Calculated properties

[r²SCAN] BaAgAs (space group P63/mmc), -3% (10-10) biaxial strain: cell volume per atom = 26.6 Å³/atom; vs measured: unstrained BaAgAs (P63/mmc): volume = 27.32 Å³/atom (diffraction)
[GGA-PBEsol] ordered Co3As0.5P0.5 (space group C2), -1% (010) biaxial strain: net magnetic moment μ = 0.70 μ_B/atom
[GGA-PBEsol] Sr2TiRuO6 (space group P4/mbm), +2% biaxial strain in the (001) plane: DOS near E_F (about ±0.4 eV) = 0.299 states/eV per atom, spin polarisation of the electronic states near the Fermi level = -29.70 %, maximum local spin moment = 0.951 μ_B
[GGA-PBE] ordered Hf0.25Zr0.5Ti0.25N (space group Cm): DOS near E_F (about ±0.4 eV) = 0.304 states/eV per atom, configurational energy relative to the ordered Pmm2 structure containing 62% unlike pairs = -5.680 meV per atom
[PET-OMat-S+D3(BJ) (machine-learned potential)] BiSbSTe2 (space group Cm), -1.6% (100) biaxial strain: strain energy = 2.609 meV per atom, average of the two in-plane principal stresses (tension taken as positive) = -0.877 GPa
[GGA-PBEsol] vacancy-ordered double perovskite Rb2PtCl6 (space group Fm-3m): mass density = 3.981 g cm⁻³, mean nearest-neighbour (NN) spacing = 2.581 Å, a = 9.884 Å, ⟨d⟩ from the Rb site to its 12 NNs = 3.498 Å; vs measured: density = 3.94 g/cm³ (cubic, 291 K), a = 9.9 Å (K2PtCl6 type (J1_1))
[GGA-PBEsol] ordered Sn0.2Ge0.8S0.2Se0.8 (space group C2/m): cell volume per atom = 22.0 Å³/atom
[GFN1-xTB (tight binding)] GeSi5C6 (space group P3m1), constrained to the SnSi5C6 lattice: harmonic mean of the directional hole effective masses = 0.949 m_0
[HSE06@PBE] PbSi2C3 (space group P3m1): calculated band gap = 1.19 eV
[PET-OMAD-S (machine-learned potential)] NaPdPSe4 (space group I4/mcm): compression modulus = 19 GPa
[GGA-PBEsol] ordered Cd0.5Zn0.5S0.5Se0.5 (space group Pmc21), under uniaxial strain of -1.2% in the [010] direction (remark: doubtful): average high-frequency dielectric constant = 6.931, static refractive index n(0) averaged over directions = 2.633
[PET-MAD-S 1.6 (machine-learned potential)] ordered HgS0.25Se0.75 (space group Cm): compression modulus = 48 GPa
[GGA-PBEsol] GeBi2Sb2Te7 (space group P3m1) (remark: doubtful: it includes the strain energy of another functional's geometry): E_f = -0.15 eV atom⁻¹
[PET-OMAD-S (machine-learned potential)] In3Ga2N3As2 (space group Imm2): lowest q = 0 optical phonon frequency ν_opt (minus sign if imaginary) = 12.78 cm^-1
[GFN1-xTB (tight binding)] ordered WSe0.25S1.75 (space group Cm), -0.8% (100) biaxial strain: harmonic mean of the directional hole effective masses = 0.713 m_0, strain energy = 1.614 meV per atom, average of the two in-plane principal stresses (tension taken as positive) = -1.921 GPa
[DFT-LDA] PdSi (space group Pm-3m): E_f = -0.35 eV atom⁻¹; vs measured: PdSi (Pnma): formation enthalpy = -0.3 eV/atom
[PET-MAD-S 1.6+D3(BJ) (machine-learned potential)] SnPI (space group Cm): E_f = -0.09 eV atom⁻¹
[PET-MAD-S 1.6 (machine-learned potential)] CdAgCu (space group Imma): cell volume per atom = 16.7 Å³/atom
[GGA-PBE] GaP, constrained to the GaAs lattice: Δn (n_e − n_o) = 0.000
[PET-MAD-S 1.6 (machine-learned potential)] Zn3STe2 (space group I4/mmm): cell volume per atom = 21.9 Å³/atom
[PBE+U] LiV2O5 (space group Pmn21): maximum local spin moment = 1.020 μ_B
[PBE+D3(BJ)] Cu6InSn (space group P4/mmm), +0.5% (001) biaxial strain: calculated band gap = 0.00 eV
[MACE-MPA-0 (machine-learned potential)] ordered Ge1.5Si1.5N4 (space group Pm), -1.5% (001) biaxial strain: cell volume per atom = 11.4 Å³/atom
[RPBE] cubic Cs3AlF6 (space group Fm-3m), +1% uniaxial strain along [111]: electron effective mass m* = 0.46 m_0